Simulation summary

Calculations on Cs2InAlF6 (space group Fm-3m, No. 225) with DFT-HSE06 yield a calculated smallest direct gap of 5.74 eV.

With r2SCAN+rVV10, we obtain for CsAg2TaSe4 (space group Ama2, No. 40) a calculated smallest direct gap of 2.14 eV.

Calculations on YOI (space group C2/m) with DFT-HSE06 yield a calculated smallest direct gap of 4.41 eV.

With DFT-HSE06, we obtain for half-Heusler LiZnSb a calculated smallest direct gap of 1.65 eV.

With HSE06+D3, we obtain for NbRuSb (space group F-43m, No. 216) a calculated smallest direct gap of 2.30 eV, a crystal density of 9.47 g/cm^3 and a decomposition energy (negative if stable) of -180 meV per atom.

Calculations on KGaSi (space group P6_3/mmc, No. 194) with r2SCAN+rVV10 yield a calculated smallest direct gap of 0.77 eV.

Calculations on Ba2YNbO6 (space group I4/m, No. 87) with DFT-HSE06 yield a calculated smallest direct gap of 4.61 eV and a calculated Eg (with SOC) of 4.59 eV. Measurements on Ba2YNbO6 (Fm-3m) find a band gap of 3.8 eV (powder, diffuse reflectance).

Calculations on ZrGeO4 (space group I4_1/a, No. 88) with DFT-HSE06 yield a calculated smallest direct gap of 5.93 eV.